Computed values

When ordered BaAl0.5Ga1.5O4 in P3 is calculated with PBEsol, the V/N is 15.5 A^3/atom.

We ran PBEsol on YNiGe3 in Cmmm and found that its V/N is 17.5 A^3/atom.

We ran HSE06 on ordered Mg0.25Zn0.75S0.5Te0.5 in Pmm2 and found that its V/N is 25.0 A^3/atom.

When VCoNi2Si5 in Imm2 is calculated with PBEsol, the V/N is 12.9 A^3/atom.

When Cs2KLi3Se3O12 in Imm2 is calculated with r2SCAN, the V/N is 19.0 A^3/atom.

We ran SevenNet-l3i5 (machine-learned potential) on CrMoRu6 in P-6m2 and found that its V/N is 14.0 A^3/atom.

When Sc2Cu2In in P4/mbm is calculated with PBEsol, the V/N is 17.4 A^3/atom.

When ytterbium oxyselenide in P-3m1 is calculated with MACE-MPA-0 (machine-learned potential) (remark: doubtful: it relaxed to a cell whose proportions differ from the given one's by over 8%), the V/N is 18.8 A^3/atom. When Yb2O2Se (P-3m1) is measured, the volume is 16.41 Å³/atom (diffraction).

When ScRh2Sn in P4/mmm is calculated with HSE06, the V/N is 16.4 A^3/atom.

We ran PBEsol on Ca2PdPtO6 in P312 and found that its V/N is 13.5 A^3/atom.

We ran r2SCAN on InHBr in C2/m and found that its V/N is 31.2 A^3/atom.

We ran rev-vdW-DF2 on ordered GeSe0.75Te0.25 in P21/m and found that its V/N is 24.7 A^3/atom.

When Ir2Cu2SO5 in Cm is calculated with PBEsol, the V/N is 12.4 A^3/atom.

When VAu3 in P63/mmc is calculated with MACE-MPA-0 (machine-learned potential) (remark: not the ground state), the V/N is 17.3 A^3/atom.

When ordered In0.6Ga0.4P in C2 is calculated with PBEsol, the V/N is 23.1 A^3/atom.

We ran PET-MAD-S 1.6+D3(BJ) (machine-learned potential) on rutile TiO2 in P42/mnm and found that its V/N is 10.3 A^3/atom. Measurements on it find a volume of 10.41 Å³/atom (diffraction).

When Nb3WS8 in R-3m is calculated with r2SCAN+D3(BJ), the V/N is 19.2 A^3/atom.

We ran PBEsol on Ni3Cu2Al3 in P-1 and found that its V/N is 11.8 A^3/atom.

We ran r2SCAN+D3(BJ) on Ag2RhBr6 in P-31m and found that its V/N is 26.6 A^3/atom.

We ran r2SCAN on Cu6GaSn in P-6m2 and found that its V/N is 13.1 A^3/atom.

When CoNi2Cu in P4/mmm is calculated with PET-OMat-S (machine-learned potential), the V/N is 11.0 A^3/atom.

We ran PET-OMat-S (machine-learned potential) on Fe5Co4Ge in C2/m and found that its V/N is 11.6 A^3/atom.

When Co2CuAl4 in I4/mmm is calculated with MACE-MPA-0 (machine-learned potential), the V/N is 13.5 A^3/atom.

When Ag2HgSnTe4 in Fmm2 is calculated with PBEsol, the V/N is 32.8 A^3/atom.